We ran r²SCAN on SrAuSn3 (space group I4mm, no. 107) and found that its formation energy is -0.44 eV/atom.
When LiAlBr4 (space group Cmcm, no. 63) is calculated with rev-vdW-DF2, the formation energy is -1.29 eV/atom.
When BeHfF6 (space group R-3, no. 148) is calculated with rev-vdW-DF2, the formation energy is -3.57 eV/atom.
When KLiF2 (space group Pbca, no. 61) is calculated with r2SCAN+rVV10, the formation energy is -3.04 eV/atom.
We ran r²SCAN on AlOF (space group Pmn21) and found that its formation energy is -3.48 eV/atom.
We ran HSE06 on BaSr2Br5Cl (space group Pm, no. 6) and found that its formation energy is -2.41 eV/atom.
We ran r²SCAN on NbO(PO4) (space group Imm2) and found that its formation energy is -2.67 eV/atom.
We ran r²SCAN on NaCaPt2P2 (space group P-3m1, no. 164) and found that its formation energy is -0.93 eV/atom.
We ran r²SCAN on Co2(CN2)3 (space group R-3c) and found that its formation energy is 0.16 eV/atom.
We ran r²SCAN on BaVO3F (space group Pnma) and found that its formation energy is -3.14 eV/atom.
When L12 LuPd3 is calculated with r²SCAN, the formation energy is -0.92 eV/atom.
We ran r²SCAN on Zr3GeO8 (space group P-43m) and found that its formation energy is -3.27 eV/atom.
As measured, TaN (hexagonal) has a formation enthalpy of -251 kJ/mol (298 K). We ran r2SCAN+rVV10 on δ-TaN (space group Fm-3m, no. 225) and found that its formation energy is -1.05 eV/atom.
We ran r2SCAN+D3 on CaGa2Br4 (space group Cmmm, no. 65) and found that its formation energy is -1.26 eV/atom.
We ran r²SCAN on Y4Pt3 (space group P4/mmm, no. 123) and found that its formation energy is -1.10 eV/atom.
When Bi3Se4 (R-3m) is measured, the formation enthalpy is -204.5 kJ/mol, or -0.3028 eV/atom (powder, 298 K, EMF of concentration cells). We ran r2SCAN+rVV10 on Bi3Se4 (space group R-3m, no. 166) and found that its formation energy is -0.34 eV/atom.
When ScBr2F (space group Immm, no. 71) is calculated with r2SCAN+rVV10, the formation energy is -2.73 eV/atom.
We ran PBEsol on Cs2Sr2(CO3)3 (space group I213, no. 199) and found that its formation energy is -2.16 eV/atom.
We ran PBE on RhAsO (space group Pmn21) and found that its formation energy is -0.77 eV/atom.
When LuRuB2 (space group Pnma) is calculated with r²SCAN, the formation energy is -0.71 eV/atom.
When Cs3BN2 (space group C2/c, no. 15) is calculated with r2SCAN+rVV10, the formation energy is -0.57 eV/atom.
We ran r2SCAN+rVV10 on Sc2CoCu (space group P4/mmm, no. 123) and found that its formation energy is -0.29 eV/atom.
We ran r2SCAN+rVV10 on PbMgSb2I4 (space group P3m1, no. 156) and found that its formation energy is -0.69 eV/atom.
When CaPd2H2 (space group P6/mmm) is calculated with r²SCAN, the formation energy is -0.44 eV/atom.